DFT results

1. Na3TbCl6 (space group R-3, #148), element: Na, temperature: 600, vacancies: 2: PET-OMat corrected by r2SCAN, by classical dynamics (remark: an upper limit) log10 of Na's tracer diffusion coefficient (or its upper limit) at 600 K with 2% of its sites empty, in dynamics under a potential corrected by DFT -6.65 cm²/s, log10 of Na's ionic conductivity (or its upper limit) at 600 K with 2% of its sites empty, in dynamics under a potential corrected by DFT -1.80 S/cm
2. ZnTe with 10^19.3 phosphorus dopant atoms per cubic centimetre, synthesized at 1000 °C with the anion share set to 0.23: our DFT code (r2SCAN) (remark: in holes, at the solubility limit) log10 of the doping limit per cm³ 20.42
3. InSe, doped with 10^15 cm⁻³ Cd, grown at 650 °C with anion share 0.6: our DFT code (r2SCAN) log10 of the holes per cm³ 7.995, log10 of the compensating charge per cm³ 16.1, log10 of the solubility per cm³ 18.27, supersaturation -0.660 eV
4. LaBS3 (space group Pna21, #33): r2SCAN+rVV10 volume 20.9 Å³ per atom
5. LiMgPO4 (space group Cmcm), (001) surface: r2SCAN meta-GGA surface energy 1.08 J/m²
6. LaN2 (space group I4/mcm, #140): DFT (PBE) energy of formation -0.41 eV per atom
7. CaBiO2I (space group Cmcm, #63): r2SCAN meta-GGA volume 21.7 Å³ per atom
8. L12 VIr3: DFT (PBE) volume 14.1 Å³ per atom [experiment: volume = 13.85 Å³/atom (diffraction)]
9. CaCo2O4 (space group P21/m, #11): r2SCAN meta-GGA net moment 0.00 μB per atom
10. TaWSi4 (space group C2/m), interstitial H: r2SCAN meta-GGA binding energy of one added H atom -0.78 eV, volume that one added H atom takes up 2.4 Å³, change of the cell's net moment with one H atom added 0.00 μB
11. SnP2S6 (space group R3, #146): vdW-DF3-opt2 volume 22.3 Å³ per atom
12. ThPoO4 (space group P4/mmm): r2SCAN meta-GGA energy of formation -2.58 eV per atom
13. K4MoO5 (space group P-1, #2): HSE06 hybrid DFT theoretical band gap 4.35 eV
14. GdIrSb (space group Pnma): r2SCAN meta-GGA largest atomic moment 7.06 μB, magnetisation 0.00 T, size of the spin polarisation at Fermi level 0.0 %, lead of parallel spins over the best other order -5 meV per magnetic atom
15. Ca5S3Cl4 (space group C2/m, #12): r2SCAN meta-GGA theoretical band gap 3.79 eV
16. atom of gallium dislodged from its site in a GaP lattice held at +0.2% strain: PBEsol with the dimer method barrier against return 0.369 eV
17. BAs with 10^18.78 beryllium dopant atoms per cubic centimetre, synthesized at 900 °C with the anion share set to 0: HSE (25% exact exchange, 33% in cubic BN) defect energies in mass action (remark: an upper limit) log10 of the compensating charge per cm³ 12
18. Si grown at 1000 °C and doped with Ga to 10^19.4 cm⁻³: VASP (PBEsol) log10 of the holes per cm³ 19.40
19. rhombohedral BiAlO3 (space group R3c, #161): r2SCAN+D4, averaged at 300 K mean hole mass 2.47 mₑ
20. CdZn4Cl10 (space group C2/m, #12): r2SCAN+rVV10 density 3.41 g/cm³, energy above competing phases 17 meV/atom, cohesive energy 2.82 eV/atom
21. RbHS (space group P21/m): r2SCAN+rVV10 density 2.56 g/cm³, energy above competing phases 13 meV/atom, cohesive energy 3.00 eV/atom
22. CrB-type TaB, (130)-oriented surface: DFT (PBE) work function 4.62 eV [experiment: TaB (Cmcm): work function = 2.89 eV]
23. LiTl2InCl6 (space group I4/m, #87): r2SCAN+rVV10, with polar phonons by Feynman's polaron mass of the electrons' large polaron 2.582 mₑ
24. LaSb2 (space group I4/mmm, #139): DFT (PBE) energy of formation -0.73 eV per atom [experiment: LaSb2 (Cmce): formation enthalpy = -276 kJ/mol (300 K, direct-reaction isoperibol calorimetry)]
25. Si: silicon with 3 Cu added and 1 Si removed, in charge state +1, structure a61171: our DFT code (PBEsol) energy from the start -1.05 eV
26. HfO2: monoclinic HfO2 with 1 F and 2 H added, and 1 O removed, in charge state +1, structure f687ed: our DFT code (PBEsol) energy from the start -1.09 eV
27. Ca4PbI4 (space group C2/m, #12): rev-vdW-DF2 volume 37.9 Å³ per atom
28. RbNa2BaH5 (space group Pmmm, #47): the learned potential PET-MAD, at its own relaxed structure and not DFT's volume in a learned potential, at its own relaxed structure 18.09 Å³ per atom, formation energy in a learned potential, at its own relaxed structures -0.335 eV per atom, energy above rivals in a learned potential, at its own relaxed structures 68 meV per atom
29. BiBO3 (space group R-3c, #167): HSE06 hybrid DFT theoretical band gap 3.71 eV
30. AgGaGeS4 (space group I-4, #82): r2SCAN+rVV10 density 4.04 g/cm³, energy above competing phases -2 meV/atom, cohesive energy 3.75 eV/atom [experiment: AgGaGeS4 (Fdd2): density = 3.97 g/cm³ (X-ray density, X-ray diffraction)]
31. KNb2S4 (space group P-6m2, #187): r2SCAN meta-GGA density 3.69 g/cm³, energy above competing phases 7 meV/atom, cohesive energy 5.09 eV/atom, states at Fermi level 0.27 per eV per atom
32. Ba2Ru2HgAs2 (space group Amm2, #38), (001)-oriented surface: r2SCAN+rVV10 surface energy 0.51 J/m²